## hexagonal As1 Ti1 (space group No. 194)
r2SCAN meta-GGA results
average volume per atom: 17.3 Å3/atom

## rhombohedral Nb2 O6 Ta1 W1 (space group No. 146)
HSE06 hybrid DFT results
average volume per atom: 11.1 Å3/atom

## orthorhombic Br1 I2 La1 (space group No. 63), +3% biaxial strain in the (010) plane
optB88-vdW results
average volume per atom: 39.2 Å3/atom

## rhombohedral Hf2 N1 (space group No. 166)
PET-OMAD-S (machine-learned potential) results
average volume per atom: 15.1 Å3/atom

## tetragonal Au1 Pd3 (space group No. 139), at 8 GPa
SevenNet-0 (machine-learned potential) results
average volume per atom: 15.4 Å3/atom

## Al1 As1, +0.75% biaxial strain in the (110) plane
DFT-LDA results
average volume per atom: 22.7 Å3/atom
experiment: unstrained Al1 As1 (F-43m): volume = 22.67 Å³/atom (diffraction)

## tetragonal Cu1 Hg2 In1 Se4 (space group No. 82), +1% biaxial strain in the (001) plane
HISS results
average volume per atom: 26.7 Å3/atom

## tetragonal Si1 Zr2 (space group No. 140)
DFT (PBEsol) results
average volume per atom: 18.9 Å3/atom
experiment: volume = 19.39 Å³/atom (diffraction)

## rhombohedral Br1 H1 I1 La1 (space group No. 160), at 2 GPa
rVV10 results
average volume per atom: 26.3 Å3/atom

## rhombohedral C1 Ge1 Zr2 (space group No. 160)
HISS results
average volume per atom: 16.3 Å3/atom

## trigonal Al2 As1 In1 P2 (space group No. 156)
MS1 results
average volume per atom: 23.2 Å3/atom

## Sc4Te7Se (space group P1)
r2SCAN meta-GGA results
average volume per atom: 30.3 Å3/atom

## tetragonal Ba1 In3 Pt1 (space group No. 107)
BLYP results
average volume per atom: 30.0 Å3/atom

## rock salt BaTe
PET-OMAD-S+D3(BJ) (machine-learned potential) results
average volume per atom: 40.0 Å3/atom
experiment: volume = 42.62 Å³/atom (diffraction)

## monoclinic Cd1 K1 Na1 O2 (space group No. 12)
DFT (PBEsol) results
average volume per atom: 17.0 Å3/atom

## tetragonal F2 Fe2 O1 Pb2 S2 (space group No. 139)
r2SCAN meta-GGA results
average volume per atom: 16.5 Å3/atom

## PbS2 (space group P42/mnm)
HSE06 hybrid DFT results
average volume per atom: 26.5 Å3/atom

## cubic Ni3 Pd1 Tl8 (space group No. 221)
MS-PBEl results
average volume per atom: 22.3 Å3/atom

## rhombohedral S1 Sn7 Te6 (space group No. 166)
r2SCANh results
average volume per atom: 31.0 Å3/atom

## cubic F6 Mg1 Pd1 (space group No. 225)
HSE06 hybrid DFT results
average volume per atom: 14.5 Å3/atom
experiment: F6 Mg1 Pd1 (R-3): volume = 12.06 Å³/atom (diffraction)

## monoclinic Ag1 Na1 O2 (space group No. 15)
r2SCAN+D3(BJ) results
average volume per atom: 14.4 Å3/atom

## trigonal Hf1 N6 Nb2 Ru3 (space group No. 149)
r2SCAN-L results
average volume per atom: 10.5 Å3/atom

## BaPb4SnS6 (space group C2/m)
PET-MAD-S 1.6 (machine-learned potential) results
average volume per atom: 27.6 Å3/atom

## Ga2SeS (space group P2/m)
DFT (PBEsol) results
remark: doubtful: it relaxed to a cell whose proportions differ from the given one's by over 8%
average volume per atom: 23.8 Å3/atom

## tetragonal Ag1 Zn1 Zr1 (space group No. 107)
r2SCAN+SOC results
average volume per atom: 17.9 Å3/atom

## tetragonal Si1 W1 (space group No. 129), +1% uniaxial strain along [100]
OFR2 results
average volume per atom: 14.0 Å3/atom

## hexagonal Ba1 P1 Pd1 (space group No. 187)
DFT (PBEsol) results
average volume per atom: 23.5 Å3/atom

## tetragonal Fe2 Si2 Y1 (space group No. 139)
vdW-DF3-opt2 results
average volume per atom: 14.7 Å3/atom

## monoclinic Al2 As1 Bi1 Te4 (space group No. 10)
r2SCAN meta-GGA results
average volume per atom: 27.3 Å3/atom

## tetragonal ordered Hf0.5Ti0.5O2 (space group No. 109), +3.6% uniaxial strain along [001]
DFT (PBEsol) results
average volume per atom: 11.5 Å3/atom

## rock salt SnSb (space group No. 225)
DFT (PBEsol) results
average volume per atom: 28.2 Å3/atom
experiment: volume = 28.79 Å³/atom (diffraction)

## InAsS4 (space group I-4)
r2SCAN+D4 results
average volume per atom: 25.5 Å3/atom